DFT results

When B2Al2AsPSb2 in R3m is calculated with DFT-PBEsol, the theoretical Eg is 0.57 eV.

In the lab, Mg0.5Zn0.5O (alloy, P63mc) shows a band gap of 4.5 eV (film). We ran HSE06@PBE on the trigonal ordered Mg0.5Zn0.5O(11-20) surface in P3m1 (9.9 Å film) and found that its theoretical Eg is 3.76 eV.

We ran DFT-PBEsol on monoclinic ordered In0.5Ga0.25Al0.25Sb0.5As0.5 in Cm and found that its theoretical Eg is 0.00 eV.

As measured, LiNbO3 (R3c) has a band gap of 4.0 eV (approximate value). When ferroelectric LiNbO3 in R3c is calculated with DFT-PBE, the theoretical Eg is 3.52 eV.

When SnSe (alpha phase monolayer, staggered black-phosphorus type, Pnma) is measured, the band gap is 2.12 eV (monolayer, film, 4.2 K, scanning tunneling spectroscopy). We ran LDA (VWN) on an ultrathin sheet of α-SnSe in Pnma (2 layers) and found that its theoretical Eg is 0.73 eV.

When the rhombohedral SnPbSeTe(11-20) surface in R3m (4.5 Å film) is calculated with HSE06@PBE, the theoretical Eg is 1.58 eV.

We ran HSEsol on the monoclinic Sn2Sb2Te5(010) surface in Cm (9.3 Å film) and found that its theoretical Eg is 0.00 eV.

We ran DFT-PBE on cubic Yb4SO3 in Pm-3m (remark: doubtful) and found that its theoretical Eg is 0.00 eV.

In experiments on bulk SiC (2H, P63mc), the band gap is 3.33 eV (indirect). When the (10-10) surface of 2H-SiC in P63mc (13.4 Å film, hydrogen-capped) is calculated with optB88-vdW, the theoretical Eg is 2.89 eV.

When tetragonal ordered In0.75Ga0.25Te in I422 is calculated with DFT (LDA), the theoretical Eg is 0.00 eV.

When cubic Zn3CaF8 in Pm-3m is calculated with rSCAN, the theoretical Eg is 4.56 eV.

We ran hybrid DFT (HSE06) on monoclinic ordered AlP0.5As0.5 in Cm and found that its theoretical Eg is 2.09 eV.